DFT results

Calculations on K2NiF4-type dicalcium silicate with DFT (r2SCAN) yield a volume per atom of 10.6 A^3/atom. In the lab, Ca2SiO4 (P21/c) shows a volume of 12.24 Å³/atom (diffraction).

With DFT (r2SCAN), we obtain for CsKTeF6 (P312) (strained +2.4% in shear between [0001] and [11-20]) a median of the optical transition energies of 9.279 eV, an elastic strain energy of 0.160 meV/atom and a tangential stress of 0.109 GPa.

With PBEsol+DMFT, we obtain for Hf3FeIr2 (P4/mmm) (ε_biax = +2.4% in the (001) plane, all other strains zero) a long-time d-shell moment in the paramagnet (maximum over sites) of 1.052 μB, an instantaneous d-shell moment (maximum over sites) of 1.907 μB and a QP mass enhancement of 2.030.

With DFT-PBEsol, we obtain for Rh5Co (P-3m1) an a-axis lattice constant of 2.653 Å, a cell length c of 12.86 Å, a ρ_calc of 12.14 g/cm³, an average nearest-neighbour interatomic distance of 2.602 Å, a shortest Rh–X distance (X in the first shell) of 2.550 Å and a largest Rh–ligand distance in the first coordination shell of 2.688 Å.

Calculations on rutile-type ruthenium(IV) oxide (strained +3% in shear between [110] and [001]) with DFT-PBEsol yield a density of electronic states g(E) within roughly 0.2 eV on either side of the Fermi level of 0.588 states/eV per atom, an elastic strain energy of 3.321 meV/atom and a tangential stress of 3.457 GPa.

Calculations on NbMoTe4 (Amm2) with r2SCAN+rVV10 yield an a-axis lattice constant of 3.657 Å, a cell length b of 13.88 Å, a cell length c of 6.256 Å, a ρ_calc of 7.311 g/cm³, an average nearest-neighbour interatomic distance of 2.740 Å and a shortest Nb–X distance (X in the first shell) of 2.780 Å.

Calculations on Ga4P2AsSb (P3m1) (+3% biaxial strain in the (0001) plane, other dimensions held) with N12 yield an elastic strain energy of 19.80 meV/atom and an average in-plane stress (tensile positive) of 4.603 GPa.

Calculations on vanadium(V) oxide (V2O5) (Pbam) (keeping the Ta2O5 lattice) with r2SCAN0 yield a calculated band-gap energy of 2.80 eV. In experiments on unstrained V2O5 (Pmmn), the band gap is 2.4 eV.